Calculated properties

Q: What does PBEsol give for Ti2NbTe4 (C2/m) (under biaxial strain of +0.75% in the (001) plane)?
A: The volume is 23.2 Å³/atom.

Task: estimate the PBEsol result for Mg2Zn3S2Se3 (Imm2).
Answer: volume 22.4 Å³/atom

Task: estimate the optB88-vdW result for Ru3Si2B2 (Cmmm).
Answer: volume 11.3 Å³/atom

Q: What does SevenNet-0 (machine-learned potential) give for SrCaNi8Sn4 (I422)?
A: The volume is 17.0 Å³/atom.

In experiments on ZrMo2O8 (C2/c) at ambient pressure, the volume is 13.00 Å³/atom (diffraction).
Q: What does r2SCAN+rVV10 give for ZrMo2O8 (P-3m1) (at 4.5 GPa)?
A: The volume is 12.7 Å³/atom.

Q: What does r2SCAN+D3(BJ) give for gamma-N (at 2 GPa) (remark: doubtful: two programs disagree under rVV10)?
A: The volume is 16.0 Å³/atom.

Task: estimate the EAM (force field) result for Mg2NiAl (P63/mmc) (-1.5% strain applied along the [1-100] axis).
Answer: volume 19.0 Å³/atom

As measured, unstrained C (R-3m) has a volume of 8.74 Å³/atom (diffraction).
Task: estimate the rev-vdW-DF2 result for rhombohedral graphite (C) (R-3m) (-1.5% strain applied along the [11-20] axis).
Answer: volume 8.6 Å³/atom

When unstrained GaN (P63mc) is measured, the volume is 11.52 Å³/atom (diffraction).
Task: estimate the CAM-B3LYP result for zinc-blende GaN (F-43m) (-1.6% strain applied along the [110] axis).
Answer: volume 11.3 Å³/atom

Q: What does HSE06 give for Tl2AgRhCl6 (Fm-3m)?
A: The volume is 25.5 Å³/atom.

Task: estimate the PBEsol result for Mn2RuInN (P4/mmm).
Answer: volume 12.0 Å³/atom

Task: estimate the PBEsol result for BeCu2GeS4 (I-4) (-0.5% biaxial strain in the (001) plane).
Answer: volume 16.9 Å³/atom